DFT results

Experiment gives NbS2 (3-layer polytype, R3m) a bulk modulus of 57 GPa (powder X-ray diffraction in a diamond anvil cell to 14 GPa). According to HSE06+D3(BJ), NbS2 (Pa-3) has a bulk modulus B_0 of 142 GPa.
At the PBEsol+SOC level, BaLuFe2O5 (P4/mmm) shows a highest spin magnetic moment among all atomic sites of 2.972 μ_B and a maximum magnitude of the site-projected orbital moment of 0.037 μ_B.
At the DFT (LDA) level, GeBr₂ (P6₃mc, No. 186) shows an electron band mass of 0.33 mₑ.
At the DFT-HSE06 level, cubic pyrochlore Ca₂Ta₂O₇ (+1.6% [111] uniaxial strain, lateral dimensions fixed) shows an electron band mass of 0.71 mₑ.
According to HSE06+D3, ordered Al₀.₅Ga₀.₅S (Cm, No. 8) has a calculated band gap E_g of 2.5 eV.
According to MACE-MPA-0 (machine-learned potential), ordered Sc₀.₂₅In₀.₂₅Al₀.₅N (Cmmm, No. 65) has a volume per atom of 11 Å^3/atom.
At the rev-vdW-DF2 level, hcp Si shows a density of states within about 0.4 eV of the Fermi energy of 0.423 states/eV per atom and a ΔE relative to Pm3̄m of 201.0 meV/atom.
According to optB88-vdW, U₃Si₂C₂ (I4/mmm, No. 139) has a density of states within about 0.2 eV of the Fermi energy of 1.520 states/eV per atom, a spin polarization near E_F of 55.50 % and a highest spin magnetic moment among all atomic sites of 1.501 μ_B.